Simulation summary

With r2SCAN, we obtain for CaDyIr2Al (C2) a volume of 20.1 Å³/atom.
With GFN1-xTB (tight binding), we obtain for Si₇C (No. 38) (biaxially strained by -3% in the (010) plane) a volume of 18.3 Å³/atom.
With r2SCAN+D3(BJ), we obtain for Zn₃Hg₃Se₄Te₂ (No. 8) (external pressure of 0.5 GPa) a volume of 27.2 Å³/atom.
Calculations on Al₄Pd₂Cu (No. 65) with PET-OMat-S (machine-learned potential) (remark: without LO-TO splitting) yield a highest zone-center phonon of 319 cm-1.
Calculations on Cr6MnCoSn4 (I4mm) with PBEsol (remark: doubtful) yield a formation energy of 0.27 eV/atom.
Calculations on CuAlO2 (Pna21) with DD-r2SCANH yield a theoretical band gap of 2.61 eV.
With N12-SX, we obtain for Sr3SiO (Imma) a theoretical band gap of 0.52 eV. In experiments on Sr3SiO (Pnma), the band gap is 0.84 eV (powder, diffuse reflectance).
Calculations on PdNb₂ (No. 69) (biaxially strained by -0.5% in the (100) plane) with LDA yield a density of states within about 0.2 eV of the Fermi level of 0.676 states/eV per atom, a mean Fermi velocity of 5.218 10⁵ m/s, an energy relative to the unstrained cell of 0.453 meV/atom and a mean in-plane stress, positive in tension of -0.795 GPa.